Computed values

formula & symmetry & method & E_f [eV/atom] & expt. \\
\hline
KY(SO4)2 (potassium yttrium sulfate) & R32, No. 155 & HSE06 & -2.17 & - \\
CoP4O11 (cobalt ultraphosphate) & P2_1/c, No. 14 & r2SCAN+U & -2.24 & - \\
TlI (thallium iodide) & Fm-3m, No. 225 & HSEsol & -0.67 & TlI (Cmcm): formation enthalpy -123.9 kJ/mol (298 K) \\
BaZnF4 (barium zinc fluoride) & I4_1/a, No. 88 & r2SCAN+rVV10 & -3.39 & - \\
zirconium cobalt antimonide Zr6CoSb2 & P-62m, No. 189 & PBE & -0.58 & - \\
HfMoTe2S2 & P3m1, No. 156 & r2SCAN & -1.05 & - \\
GdCo5 & P6/mmm & r2SCAN & -0.06 & - \\
ZnP2 (zinc diphosphide) & Pna2_1, No. 33 & HSEsol & -0.31 & ZnP2 (phase not stated): formation enthalpy -101.7 kJ/mol (298 K, relative to white phosphorus) \\
AgO (silver(II) oxide) & C2/m, No. 12 & PBE & -0.05 & AgO (P21/c): formation enthalpy -12 kJ/mol (at 298 K) \\
KZnP & P63/mmc & r2SCAN & -0.59 & - \\
CsSr2Br4Cl & I4/mcm & r2SCAN+rVV10 & -2.43 & - \\
lithium lanthanum tantalum oxide LiLaTa2O7 & I-4m2, No. 119 & HSE06 & -3.04 & - \\
Mn4Fe3Rh2 & P-3m1 & r2SCAN & -0.15 & - \\
LiSrH3 & P63/mmc & r2SCAN & -0.60 & - \\
Er-Pd-Pt compound ErPdPt2 & P4/mmm, No. 123 & PBE & -1.01 & - \\
Cs-Ni-Sn-Bi compound Cs2Ni3Sn5Bi2 & P6/mmm, No. 191 & r2SCAN & -0.25 & - \\
lanthanum aluminum iodide La2Al3I15 & R32, No. 155 & r2SCAN & -1.17 & - \\
(H3O)I & R3m & r2SCAN+rVV10 & -0.69 & - \\
sodium lutetium chromium oxide NaLuCr2O8 & I-4, No. 82 & r2SCAN & -2.33 & - \\
TlSnI3 (thallium tin triiodide) & Imma, No. 74 & r2SCAN & -0.59 & - \\
sodium iron zinc arsenide Na4Fe2ZnAs4 & I-42m, No. 121 & r2SCAN+rVV10 & -0.38 & - \\
Yb-124 (Ba2YbCu4O8) & - & r2SCAN & -1.83 & - \\
rubidium yttrium fluoride Rb3YF6 & P2_1/c, No. 14 & PBEsol & -3.32 & - \\
MgWO4 (magnesium tungstate) & P6_3mc, No. 186 & HSE06 & -2.44 & MgWO4 (P2/c): formation enthalpy -345.2 kcal/mol, or -2.495 eV/atom (298 K) \\
Ti-Mn-Co compound TiMnCo & Imma, No. 74 & PBE & -0.29 & - \\
orthorhombic FeV2O4 & - & PBE+U & -2.25 & - \\
KYCo2O5 & P4/mmm & r2SCAN+U+rVV10 & -2.04 & - \\
Hf3GeO8 & I-42m, No. 121 & PBE & -2.98 & - \\
Fe2Ir & P-3m1 & r2SCAN & -0.17 & - \\
Na2H(OH) & Pmn2_1, No. 31 & PBE & -0.84 & - \\
SrFe2O4 & Ama2 & r2SCAN+U & -2.13 & - \\
thallium cadmium selenide Tl2Cd3Se4 & C2/c, No. 15 & r2SCAN+rVV10 & -0.61 & - \\